Computed values

Task: estimate the HSE12 result for CuMoO4-III [P-1, triclinic] ((010)-plane biaxial strain: -1.5%) (remark: not the ground state).
Answer: average volume per atom 11.1 Å³ per atom
When unstrained CuMoO4 (P-1) is measured, the volume is 11.13 Å³/atom (diffraction).

Task: estimate the r²SCAN+D4 result for orthorhombic ordered AlAs0.25Sb0.75 [Pmm2, orthorhombic].
Answer: average volume per atom 27.4 Å³ per atom

Task: estimate the HSE result for alpha-WC (+3% (11-20) biaxial strain, out-of-plane dimension fixed) (remark: without LO-TO splitting).
Answer: highest phonon wavenumber at q = 0 (without LO–TO splitting) 599 cm⁻¹

Q: What does GGA-PBEsol give for tetragonal AgTlI4 [I-4, tetragonal] (at p = 3 GPa)?
A: The calculated Eg (direct) is 0.224 eV.

Task: estimate the MACE-MPA-0 (machine-learned potential) result for cubic perovskite CsYbCl3 [Pm-3m, cubic] (+1.6% [110] uniaxial strain).
Answer: average volume per atom 32.5 Å³ per atom

Q: What does GGA-PBEsol give for orthorhombic Rb4Li2BiSb [Amm2, orthorhombic]?
A: The incompressibility is 13 GPa.

Task: estimate the GGA-PBEsol result for rhombohedral La2PbSnO6 [R-3, rhombohedral].
Answer: electron band mass 0.96 mₑ

Q: What does HSE give for rhombohedral CoNi3 [R-3m, rhombohedral] ((0001)-plane biaxial strain: +2.4%)?
A: The electronic density of states near the Fermi level (within about 0.2 eV) is 0.394 states/eV per atom, the spin polarization ratio near the Fermi energy is -43.07 %, the largest local spin magnetic moment μ_spin is 2.019 μ_B, the energy relative to the unstrained structure is 14.29 meV/atom and the average of the two in-plane principal stresses (tension taken as positive) is -1.337 GPa.
In experiments on unstrained CoNi3 (Fm-3m), the ordered moment is 1.9 μB (for Co, neutron diffraction).

Q: What does HSE give for monoclinic ZnN6 [C2, monoclinic] (+3% strain along [100], no Poisson relaxation)?
A: The calculated energy gap is 5.00 eV.

Q: What does GGA-PBEsol give for Ti2TaCu3 [Pmmm] (remark: without LO-TO splitting)?
A: The highest phonon wavenumber at q = 0 (without LO–TO splitting) is 241 cm⁻¹.

Task: estimate the vdW-DF3-opt2 result for rhombohedral MgSc2Se4 [R-3m, rhombohedral].
Answer: frequency of the lowest Γ-point optical mode (negative values denote imaginary frequencies) 20.05 cm⁻¹

Q: What does PET-OMAD-S (machine-learned potential) give for monoclinic Sn6SeTe5 [C2/m, monoclinic]?
A: The average volume per atom is 30.2 Å³ per atom.